Computed values

We ran DFT (LDA) on a neutral N vacancy in Ca2NF (R-3m) (28-atom cell) and found that its cell spin magnetic moment is 1 μ_B and its maximum site-projected spin moment is 0.154 μ_B.

When ordered Sn0.5Ge0.5S (010) (Cm, #8) (3.9-Å-thick slab) is calculated with DFT-r2SCAN, the ionization potential (IP) is 5.08 eV.

When AlInCdO4 (11-20) (R3m, #160) (6.7-Å-thick slab) is calculated with PBEsol+D3(BJ), the ionization potential (IP) is 6.02 eV.

We ran DFT (LDA) on niobium on the platinum site (Nb_Pt) (next to 6 Te) in PtSeTe (P-3m1, #164) (1 of 8 replaced) and found that its N(E) within ~0.4 eV of EF is 0.270 states/eV per atom.

When NbTaC (11-20) (P3m1, #156) (4.7-Å-thick slab) is calculated with DFT-PBEsol, the E_surf is 3.49 J m-2.

We ran DFT-PBE on AuPd (Pm-3m, #221) and found that its mean atomic volume is 16.7 Å³/atom.

When phosphorus on the tellurium site (P_Te) in InTe (I4/mmm, #139) (+1% equibiaxial strain parallel to (001), P doping level 6.25%) is calculated with DFT (LDA), the N(E) within ~0.4 eV of EF is 0.403 states/eV per atom.

When a neutral Si vacancy (next to 1 Ge and 3 Si) in Sn6Ge3Si5 (P1) (28-atom cell, from the pure elements) is calculated with MACE-MPA-0 (machine-learned potential), the formation energy E_f is 1.25 eV.

When the (110) surface of L10 PtFe (P4/mmm) (9.5 Å film) is calculated with DFT (LDA), the workfunction is 5.29 eV.

We ran DFT-PBE on GaPtLi2 (110) (F-43m, #216) (4.2-Å-thick slab) and found that its N(E) within ~0.2 eV of EF is 0.332 states/eV per atom.

We ran DFT-PBEsol on indium on the silicon site (In_Si) in willemite-II Si3N4 (x_In = 16.7%) and found that its a is 6.669 Å, its avg. dopant–NN distance (4 neighbors) is 2.023 Å and its relative change in mean atomic volume is 10.19 %.

As measured, undoped BaZrS3 (orthorhombic perovskite, Pnma) has a band gap of 1.96 eV (single crystal, 80 K, photoluminescence). When a neutral S vacancy (next to 1 Zr) in perovskite BaZrS3 (Pnma) (40-atom cell) is calculated with vdW-DF-C09 (remark: doubtful: the moment doesn't fit the electron count, so bands are partly filled on this k-mesh), the calculated largest eigenvalue gap in the neighborhood of the Fermi level is 0.669 eV and the calculated energy of the lowest unoccupied state relative to the highest occupied state is 0.000 eV.